Formula, Symmetry, Functional, Optical birefringence, n, experiment
ZnInGaSe4, "I-4, tetragonal", "r²SCANh, of the electrons alone, at long wavelengths", 0.018, 2.507, -
Zn(IO3)2·H2O, "P2_1/c, monoclinic", "r²SCAN0, of the electrons alone, at long wavelengths", 0.080, 1.719, -
Ba2InSbSe5, "Cmc2_1, orthorhombic", "r²SCAN, of the electrons alone, at long wavelengths", 0.365, 2.764, -
Sr3CaHf4O12, "Pm, monoclinic", "PBE0, of the electrons alone, at long wavelengths", 0.010, 1.964, -
Ba3Zr2O7, "I4/mmm, tetragonal", "B3LYP, of the electrons alone, at long wavelengths", 0.013, 1.996, -
K4GeSe4, "P-43n, cubic", "r²SCAN, of the electrons alone, at long wavelengths", 0.000, 1.916, -
NaLiO2, "P6_3/mmc, hexagonal", "r²SCANh, of the electrons alone, at long wavelengths", 0.142, 1.556, -
Zr2Se3S3, "Pm, monoclinic", "r²SCAN, of the electrons alone, at long wavelengths", 0.741, 2.812, -
Ca5Mo2N7, "P-1, triclinic", "r²SCAN, of the electrons alone, at long wavelengths", 0.159, 2.347, -
LiPN2, "I-42d, tetragonal", "r²SCANh, of the electrons alone, at long wavelengths", 0.042, 1.972, -
Ca4Al6O12Te, "I-43m, cubic", "r²SCANh, of the electrons alone, at long wavelengths", 0.000, 1.676, -
stibivanite-2O (VSb2O5), -, "PBEsol+U, on the structure from r²SCAN+U, of the electrons alone, at long wavelengths", 0.138, 2.226, -
YAB (YAl3(BO3)4), R32, "r²SCANh, of the electrons alone, at long wavelengths", 0.070, 1.735, "size of the birefringence = 0.0684 (at 1064 nm), refractive index = 1.7553 (at 1064 nm, in the basal plane)"
ZnGa2S4, P-42m, "r²SCAN, of the electrons alone, at long wavelengths", 0.022, 2.355, -
ZnBeTe2, "I-42d, tetragonal", "r²SCANh, of the electrons alone, at long wavelengths", 0.025, 2.660, -
Mg3CdTe4, "P-43m, cubic", "r²SCAN, of the electrons alone, at long wavelengths", 0.000, 2.343, -
FeSi-type RuGe, -, "r²SCAN0, of the electrons alone, at long wavelengths", 0.000, 4.450, -
Sr3CaN2Cl2, "Cm, monoclinic", "r²SCAN, of the electrons alone, at long wavelengths", 0.090, 2.071, -
Ba2HgO2I2, "C2/m, monoclinic", "HSEsol, of the electrons alone, at long wavelengths", 0.077, 2.021, -
LaBiAl2O6, "Imm2, orthorhombic", "r²SCAN, of the electrons alone, at long wavelengths", 0.039, 2.227, -
Ca3MgSi2O8, "Pmc2_1, orthorhombic", "r²SCAN+U, of the electrons alone, at long wavelengths", 0.035, 1.687, "Ca3MgSi2O8 (merwinite): refractive index = 1.71 (at 589 nm, single value listed); Ca3MgSi2O8 (merwinite, P21/c): size of the birefringence = 0.016"
Zn3Mo2O9, P21/m, "r²SCANh, of the electrons alone, at long wavelengths", 0.042, 1.822, -
CaCdO2, "Pmma, orthorhombic", "HSE06, of the electrons alone, at long wavelengths", 0.104, 1.898, -
orthorhombic MgSiN2, -, "r²SCAN, of the electrons alone, at long wavelengths", 0.029, 2.018, -
Mg3ZnSe4, "Pmn2_1, orthorhombic", "r²SCANh, of the electrons alone, at long wavelengths", 0.021, 2.129, -
HgGa2Se2, "R-3m, rhombohedral", "r²SCAN, of the electrons alone, at long wavelengths", 0.176, 2.689, -
ZnZrNb2O8, "C2/c, monoclinic", "HSE06, of the electrons alone, at long wavelengths", 0.132, 2.165, -
Li2FeSiO4, "Pmn2_1, orthorhombic", "HSE06, on the structure from r²SCAN+U, of the electrons alone, at long wavelengths", 0.040, 1.707, -
SrZnO2, "Pnma, orthorhombic", "r²SCAN, of the electrons alone, at long wavelengths", 0.047, 1.971, -
BaIn2Te4, "Cccm, orthorhombic", "r²SCAN, of the electrons alone, at long wavelengths", 0.421, 2.679, -
chalcopyrite ZnSiAs2, I-42d, "r²SCANh, of the electrons alone, at long wavelengths", 0.023, 3.195, refractive index = 3.1 (experimental value quoted from a compilation)
W3TeO12, "P1, triclinic", "r²SCAN+U, of the electrons alone, at long wavelengths", 0.019, 2.288, -